First-principles data

With MS-B86bl, we obtain for LuAg2GaS4 (I-4, no. 82) a hole effective mass (harmonic mean over directions) of 2.161 m_e.
With BLYP, we obtain for Y4Te3S4 (C2/m, no. 12) (remark: doubtful: it includes the strain energy of another functional's geometry) a formation enthalpy of -1.78 eV per atom.
Calculations on YNiAuZn (R3m, no. 160) with PBEsol yield an elastic stiffness c13 of 72.84 GPa, an elastic stiffness c33 of 113.4 GPa, an elastic stiffness c44 of 35.92 GPa, a Hill-averaged Poisson ratio of 0.341, an aggregate compressional wave velocity V_P of 3.925 km/s and a transverse sound velocity v_t of the polycrystalline aggregate of 1.928 km/s.
Calculations on AgZr2Al (P4/mmm) with PET-OMAD-S (machine-learned potential) yield a G_VRH of 45.28 GPa, an isotropic Young's modulus in the Voigt–Reuss–Hill (VRH) scheme of 118.2 GPa, an elastic stiffness c11 of 134.2 GPa, an elastic stiffness c12 of 83.36 GPa, an elastic stiffness c13 of 82.98 GPa and an elastic stiffness c33 of 145.6 GPa.
With HLE17, we obtain for double perovskite strontium aluminum tantalate (Fm-3m, no. 225) (under an applied pressure of 10 GPa) a calculated lowest direct bandgap of 3.943 eV.
Calculations on KMg4SbBi2 (P4/mmm, no. 123) with PBEsol (remark: without LO-TO splitting) yield a maximum zone-center phonon frequency (no LO-TO splitting) of 264 cm-1.
Calculations on MoGaB4 (Immm) with BEEF-vdW yield a mean atomic volume of 9.1 Å3/atom.
With DD-RSH-CAM, we obtain for ThNF (R-3m) (+0.75% biaxial strain in the (0001) plane) a calculated energy band gap of 4.25 eV. In the lab, unstrained ThNF (R-3m) shows a band gap of 3.0 eV (approximate experimental value).